Calculated properties

According to DFT-PBEsol, Cu$_4$ZnSn in C2/m has a formation energy of 0.00 eV atom⁻¹.
At the HISS level, wurtzite zinc(II) selenide in P6$_3$mc (-0.75% uniaxial strain along [1-100]) shows an average volume per atom of 22.7 Å³ per atom. As measured, unstrained ZnSe (P63mc) has a volume of 22.39 Å³/atom (diffraction).
At the DFT (r2SCAN) level, ZnGa$_2$SeTe$_3$ in C2 shows an average volume per atom of 29.1 Å³ per atom.
At the DFT (LDA) level, Ba$_2$CoAuN in P4/mmm shows a calculated E$_g$ of 0.00 eV.